* CsSb₅S₈ (Cm, monoclinic): r2SCAN+rVV10 K0 25 GPa
* Cd₂ZnSe₃ (Imm2, orthorhombic): r2SCAN K0 55 GPa
* ZrSnGe (Cmcm, orthorhombic): r2SCAN K0 104 GPa
* W2Fe21C6 (Fm-3m): r2SCAN K0 254 GPa
* ordered MgTe₀.₂₅Se₀.₇₅ (Pmn2₁, orthorhombic): r2SCAN+rVV10 K0 47 GPa
* face-centered cubic silver: r2SCAN K0 103 GPa; vs experiment: bulk modulus = 103.6 GPa
* Zn₅Al₂S₈ (I4̄m2, tetragonal): r2SCAN+rVV10 K0 68 GPa
* 1T-TiTe2 (P-3m1): r2SCAN K0 21 GPa; vs experiment: bulk modulus = 28.6 GPa (1T, CdI2-type trigonal, powder, high-pressure synchrotron XRD)
* Mn7ZnN2 (P4/mmm): r2SCAN K0 135 GPa
* Bi(N3)3 (P-1): r2SCAN+rVV10 K0 26 GPa
* Ba₂TiSnO₆ (Fm3̄m, cubic): r2SCAN K0 169 GPa
* Ag₃Sn₂Ge₃P₆ (I4̄3m, cubic): r2SCAN K0 70 GPa
* Li10BaMg2 (Fmmm): r2SCAN K0 15 GPa
* K₄(C₄H₄O₆)₂·H₂O (C2, monoclinic): r2SCAN+rVV10 K0 29 GPa
* LaRu2C2 (I4/mmm): r2SCAN K0 151 GPa
* MnVO₄ (Pnma, orthorhombic): r2SCAN+U K0 79 GPa